As measured, GeS0.25Se0.75 (alloy, Pnma) has a band gap of 1.27 eV (nanostructure, diffuse reflectance). Within HSE06@PBE, Ge4SSe3 [Pm] is found to have a computed band gap of 1.18 eV.

titanium orthosilicate [Cmmm, orthorhombic] (-2.25% uniaxial strain along [100]) was studied in PBE, where its maximum first-shell bond length around titanium equals 2.010 Å and its ⟨ε⊥⟩ equals 0.413 %.

Within PBEsol, RuWCN [P6̄m2, hexagonal] is found to have a formation enthalpy of 0.24 eV per atom.

Within PBE, Mg2SnGeO6 [R3] (on the lattice of Mg2TiGeO6) is found to have a computed minimum direct band gap of 3.963 eV.

Within PET-OMat-S (machine-learned potential), HfTi7Si8 [Pm] (-1.5% biaxial strain in the (001) plane) is found to have an elastic strain energy of 5.783 meV/atom and an average in-plane normal stress (+ tensile, − compressive) of -4.117 GPa.

TiNbGe₄ [F222, orthorhombic] (-1.5% biaxial strain in the (001) plane) was studied in PBE, where its maximum first-shell bond length around niobium equals 2.868 Å and its strain component in the direction normal to (001) equals 0.634 %.

Within PBE, double perovskite Cs₂KInF₆ (+4.5% shear strain between [110] and [001]) is found to have an elastic strain energy of 1.540 meV/atom and a shearing stress (τ) of 0.511 GPa.

In experiments on ZrS3 (P21/m), the density is 3.66 g/cm³ (monoclinic, 298 K) and a = 5.134, b = 3.636, c = 9.003 Å (powder XRD, on the paper's own axes). zirconium trisulfide [P2₁/m, monoclinic] was studied in r2SCAN+D3(BJ), where its crystallographic density Dx equals 3.744 g/cc, its average nearest-neighbor distance ⟨dNN⟩ equals 2.332 Å, its length of lattice vector a equals 5.135 Å, its unit cell dimension b equals 3.632 Å, its lattice parameter c equals 8.984 Å and its lattice angle β of the conventional cell equals 97.27 °.

Within PBEsol, Mo2S3Te [P3m1] (+1% uniaxial strain along [11-20]) (remark: doubtful: the gap is so narrow that the bands may be crossed or inverted) is found to have a computed band gap of 0.10 eV.

HfSSe [P2/m, monoclinic] (+3% biaxial strain in the (100) plane, other dimensions held) was studied in PBE+D3(BJ), where its average in-plane normal stress (+ tensile, − compressive) equals 4.189 GPa.

Within AM05, Pd₄GeSi [P6̄m2, hexagonal] (remark: doubtful: it includes the strain energy of another functional's geometry) is found to have a formation enthalpy of -0.50 eV per atom.

Within r2SCAN+rVV10, NbSn₃O₈ [R3̄m, rhombohedral] (at 2.5 GPa) (remark: doubtful: the average over energy may be far from the value at the Fermi level itself, and can even change the other way) is found to have a N(E) within ~0.4 eV of EF of 0.248 states/eV per atom.